{"compound": "Tl2CsScF6", "space_group": "I4/m", "system": "at a pressure of 8 GPa", "method": "LAK", "calculated band gap [eV]": 4.16}
{"compound": "Cu2CrP2O8", "space_group": "P-1", "method": "DFT (r2SCAN)", "largest local magnetic moment (spin contribution) [Bohr magnetons]": 3.680}
{"compound": "PbF2", "space_group": "Fm-3m", "method": "DFT-PBE", "calculated Eg (direct) [eV]": 4.572, "measured": "band gap = 5.84 eV (298 K, reflectance)"}
{"compound": "ordered Ga0.75Al0.25P0.75Sb0.25", "space_group": "Pmm2", "system": "cell parameters taken from Ga3AlAs3Sb", "method": "HSEsol", "calculated Eg (direct) [eV]": 1.103}